First-principles data

r2SCAN+U run on TlVMoCl6 (P3m1) finished: largest atomic moment = 2.43 μB, magnetisation = 0.00 T
r2SCAN+U run on FeVO4 (P-43m) finished: volume = 12 Å³/atom [observed: FeVO4 (Cmcm): volume 11.86 Å³/atom (diffraction)]
DFT (PBE) run on tetragonal LiNa₅As (P4/nmm, no. 129) finished: formation energy = -0.2 eV/atom
r2SCAN+rVV10 run on monoclinic ScLu₃Te₆ (C2/m, no. 12) finished: formation energy = -1.5 eV/atom
r2SCAN meta-GGA run on tetragonal IrCoThSi₂ (P4/nmm, no. 129), without spin polarization finished: volume = 17 Å³/atom
r2SCAN+rVV10 run on B2 MnV finished: magnetic moment = 0.1 μB/atom
r2SCAN meta-GGA run on tetragonal FeZn₃S₄ (P4̄m2, no. 115) finished: magnetic moment = 0.0 μB/atom
r2SCAN+U run on rhombohedral Tc₄Mo₂Ba₇O₂₁ (R3̄m, no. 166) finished: density = 6.79 g/cm³
r2SCAN meta-GGA run on tetragonal Pb₂In₄AuAg₂ (I4/mmm, no. 139) finished: formation energy = -0.1 eV/atom
HSE06 hybrid DFT run on rhombohedral NbTaNa₂O₆ (R3, no. 146) finished: theoretical least direct gap = 5.90 eV
r2SCAN meta-GGA run on monoclinic Cr₃KS₅ (C2/m, no. 12) finished: density = 3.36 g/cm³, cohesive energy = 4.06 eV/atom
r2SCAN+U run on triclinic Mo₅Li₄O₁₀ (P1̄, no. 2) finished: formation energy = -2.1 eV/atom
r2SCAN meta-GGA run on spinel mercury chromium selenide finished: magnetic moment = 0.9 μB/atom [observed: net moment 0.857 μB/atom (give or take 0.1, at 2 K, by magnetometry, on a single crystal)]
r2SCAN meta-GGA run on cubic GaTiCu₂ (Fm3̄m, no. 225) finished: density = 7.67 g/cm³, energy above competing phases = 19 meV/atom, cohesive energy = 4.09 eV/atom, states at Fermi level = 0.39 per eV per atom
r2SCAN meta-GGA run on orthorhombic MoYN₃ (Pna2₁, no. 33) finished: density = 6.19 g/cm³, energy above competing phases = 43 meV/atom, cohesive energy = 5.90 eV/atom
HSE06 hybrid DFT run on orthorhombic Mn₃Cs₂S₄ (Ibam, no. 72) finished: theoretical band gap = 3.6 eV